Crystal  Space group  Functional  Theoretical band gap E_g [eV]  expt.
palladium phosphide sulfide  Cmc21  hybrid DFT (HSE06)  1.5  PdPS (Pbcn): optical gap = 1.38 eV (single crystal, 298 K, optical transmission)
K2NiO2  Immm  DFT (PBE)  0.8  -
vacancy-ordered double perovskite rubidium hexachlorotellurate  Fm-3m  r²SCANh  3.3  optical gap = 2.38 eV (300 K, diffuse reflectance)
cadmium oxide  Fm-3m  HSE06+D3  1.0  optical gap = 2.1 eV (mostly optical data, may exceed electronic gap)
Bi1 Rb1 S4 Zr1  Pnma  r²SCAN+rVV10  1.6  -
Rb2 S4 Zn3  Ibam  DD-r²SCANH with spin-orbit coupling  4.7  -
K3As7  R3m  DFT (PBE)  1.6  -
chlorogermane  Cmc21  hybrid DFT (HSE06)  5.9  -
As2 Ge1 Te1  R3m  hybrid DFT (HSE06)  0.0  -
As2 S2 Te1  Cm  hybrid DFT (HSE06)  1.5  -
Zn2SnSe4  P-42m  hybrid DFT (HSE06)  1.5  -
Pt1 Rb2 S5  P21/m  hybrid DFT (HSE06)  1.5  -
Cs1 Ga1 O2  Fd-3m  DD-r²SCANH with spin-orbit coupling  6.5  -
Br3 Cs2 I3 Sn1  R3m  hybrid DFT (HSE06)  1.3  Br3 Cs2 I3 Sn1 (cubic, Fm-3m): band gap = 1.43 eV
lead selenide  R-3c  DFT (PBE)  1.1  PbSe (phase not stated): band gap = 0.27 eV (300 K, at L point)
Li7N2F  Cm  DFT (PBEsol)  1.4  -
CuAu-I GaAlAs2  -  evGW0  2.2  -
Ba1 Cd1 O2  Pnma  DFT (r2SCAN)  1.5  -
N2 Sn1 Sr1  I-42d  DFT (PBE)  1.1  -
Tl2O2(CO3)  Fmm2  hybrid DFT (HSE06)  0.5  -
Ca2 Cd1 Sb2  Pnma  hybrid DFT (HSE06)  0.8  -
rubidium lead iodide  Cmcm  r²SCAN+rVV10  2.7  -
V2O3(OH)2  C2/m  r²SCAN+U+rVV10  0.8  V2O3(OH)2 (C2/m): optical gap = 1.2 eV (nanostructure, absorption onset from reflectance)
As2 Ge2 Te5  P-3m1  r²SCAN+rVV10  0.3  -